Simulation summary

CaY2F8 (C2/m) by GGA-PBEsol => formation energy from the elements -4.04 eV atom⁻¹
GaP (P42/mnm) by DFT-LDA => formation energy from the elements -0.30 eV atom⁻¹ [experimental value: GaP (F-43m): formation enthalpy = -103.2 kJ/mol (298 K, tin solution calorimetry)]